According to PBEsol, trichromium silicide (space group Fm-3m) (biaxial ε∥ = +3%, (110) plane) (remark: doubtful) has a volume of 11.7 Å³/atom. Experimentally, unstrained Cr3Si (Pm-3n) has a volume of 11.81 Å³/atom (diffraction).

According to r2SCAN, NiCuAl5 (space group Cm) has a volume of 14.3 Å³/atom.

According to r2SCAN, HfZrS4 (space group I-4m2) has a volume of 23.9 Å³/atom.

At the PBE+D3(BJ) level, W2SSe3 (space group C2/m) (biaxial ε∥ = +2%, (100) plane) shows a volume of 19.8 Å³/atom.

According to SevenNet-0 (machine-learned potential), Pb2FeNbO6 (space group P4/mmm) (under uniaxial strain of +2% in the [001] direction) (remark: not the ground state) has a volume of 13.5 Å³/atom.

According to PET-OMat-S (machine-learned potential), Li2Co3NbO8 (space group R-3m) has a volume of 9.9 Å³/atom.

At the PET-OMat-S (machine-learned potential) level, YSc2AlN4 (space group I-4m2) (biaxial ε∥ = +1.5%, (001) plane) shows a volume of 12.1 Å³/atom.

At the SevenNet-l3i5 (machine-learned potential) level, Nb2WCN2 (space group Amm2) shows a volume of 11.0 Å³/atom.

At the PET-OMat-S (machine-learned potential) level, HfCoNiSi2 (space group F222) (I-4m2 configuration) shows a volume of 13.4 Å³/atom.

According to MACE-MPA-0 (machine-learned potential), VAlO3 (space group R-3) has a volume of 9.6 Å³/atom.

At the PBEsol level, CdCoF4 (space group Cmmm) (NSP calculation) shows a volume of 12.7 Å³/atom.

According to rev-vdW-DF2, CaRuN2 (space group R3m) has a volume of 14.3 Å³/atom.